r2SCAN-L predicts that NiZn<sub>7</sub> [Fm-3m] (under biaxial strain of -2.4% in the (111) plane) has an average DOS within approximately ±0.2 eV of the Fermi level of 0.273 states/eV per atom.

rVV10 gives Hf<sub>2</sub>TaS<sub>5</sub>Te [P3m1] an average DOS within approximately ±0.2 eV of the Fermi level of 0.386 states/eV per atom, a modulus of rigidity (Hill average) of 22.86 GPa, an E<sub>VRH</sub> of 57.22 GPa, an elastic stiffness constant C<sub>11</sub> of 112.3 GPa, an elastic stiffness constant C<sub>12</sub> of 26.52 GPa and an elastic stiffness constant C<sub>13</sub> of 14.16 GPa.

GGA-PBEsol gives BaRa<sub>2</sub>In<sub>3</sub>Si<sub>3</sub>H<sub>3</sub> [R3] an atomic volume of 23 Å³/atom.

GGA-PBEsol predicts that Ca<sub>2</sub>ScTaO<sub>6</sub> [P4/mmm] (same cell size and shape as Sr<sub>2</sub>ScTaO<sub>6</sub>) has a calculated electronic band gap of 2.0 eV.

HSE gives Rb6H4ClF [C2/m] a conduction-band effective mass of 0.51 m_0.

HSE predicts that Sc<sub>2</sub>Al<sub>3</sub>BN<sub>6</sub> [R3] (remark: doubtful) has a conduction-band effective mass of 1.94 m_0.

r2SCAN+D4 gives C<sub>18</sub>H<sub>10</sub>Cl<sub>2</sub>O<sub>2</sub>S<sub>2</sub> [P-1] an atomic volume of 11 Å³/atom. In experiments on C18H10Cl2O2S2 (P-1), the volume is 11.20 Å³/atom (130 K, diffraction).

GGA-PBEsol gives a nanosheet of SnS an average nearest-neighbor distance ⟨d<sub>NN</sub>⟩ of 2.557 Å, a vertical distance between the top and bottom atoms of 2.833 Å, a lattice parameter a of 4.044 Å, a unit-cell edge length b of 4.094 Å and an average distance from the S site to its 5 nearest neighbors of 2.826 Å.

GGA-PBEsol predicts that Zn2SnAs3 [Cc] has a formation energy per atom of -0.1 eV per atom.

MACE-MPA-0 (machine-learned potential) predicts that HfPdAg [I4mm] has a modulus of rigidity (Hill average) of 51.07 GPa, an E<sub>VRH</sub> of 137.5 GPa, an elastic stiffness constant C<sub>11</sub> of 175.0 GPa, an elastic stiffness constant C<sub>12</sub> of 144.2 GPa, an elastic stiffness constant C<sub>13</sub> of 109.7 GPa and an elastic stiffness constant C<sub>33</sub> of 277.2 GPa.

GGA-PBEsol gives Hf<sub>2</sub>MoIn [P4/mmm] a formation energy per atom of -0.2 eV per atom.

MACE-MPA-0 (machine-learned potential) gives BeAg2GeSe4 [Aem2] an atomic volume of 24 Å³/atom.

r²SCAN gives Nb4WB6 [Cmmm] an average DOS within approximately ±0.4 eV of the Fermi level of 0.305 states/eV per atom.

optB88-vdW predicts that Pt<sub>3</sub>Ir<sub>2</sub>Al [Cmmm] has a formation energy per atom of -0.3 eV per atom.

r²SCAN gives In<sub>2</sub>AlN<sub>2</sub>As [Cm] a formation energy per atom of -0.4 eV per atom.

WC predicts that PtNi3Si2 [P-6m2] (at 3 GPa) has an atomic volume of 12 Å³/atom.

PET-MAD-S 1.6+D3(BJ) (machine-learned potential) gives Ga<sub>2</sub>TeSe [P6<sub>3</sub>mc] (remark: without LO-TO splitting) a highest optical phonon frequency at Γ of 296 cm-1.

GGA-PBEsol gives LaAsO<sub>4</sub> [I4<sub>1</sub>/amd] (under biaxial strain of -3% in the (001) plane) a half-trace of the in-plane stress tensor (compression negative) of -6.302 GPa.

r²SCAN predicts that Ne [Fm-3m] (remark: doubtful) has a direction-averaged hole mass m<sub>h</sub> (harmonic mean) of 6.113 m_0.

rev-vdW-DF2 predicts that NaHSe [P4/nmm] has a formation energy per atom of -0.6 eV per atom. In experiments on NaHSe (phase not stated), the formation enthalpy is -27.8 kcal/mol, or -0.402 eV/atom (298 K).

PET-OMAD-S (machine-learned potential) predicts that GaAl<sub>5</sub>SbAs<sub>5</sub> [Pmm2] has a frequency of the lowest Γ-point optical mode (negative values denote imaginary frequencies) of 49.51 cm-1.

PBEsol+DMFT predicts that Cr<sub>5</sub>Ge<sub>3</sub>C [P6<sub>3</sub>/mcm] (uniaxial [0001] strain of -3.6%) has a calculated electronic band gap of 0.0 eV.

r²SCAN predicts that C<sub>7</sub>H<sub>10</sub>Se<sub>5</sub> [P1] has a direction-averaged hole mass m<sub>h</sub> (harmonic mean) of 2.089 m_0.

rev-vdW-DF2 gives GaAlSe3 [Cmc21] (+1% uniaxial strain along [001]) a direction-averaged hole mass m<sub>h</sub> (harmonic mean) of 0.645 m_0, an energy difference ΔE with respect to the unstrained lattice of 0.758 meV atom⁻¹ and a uniaxial tensile stress (negative in compression) of 1.084 GPa.